Simulation summary

rock-salt indium mononitride (Fm-3m) was studied in GGA-PBEsol, where its cell volume per atom equals 12.5 Å³/atom. Experimentally, InN (P63mc) has a volume of 15.39 Å³/atom (diffraction).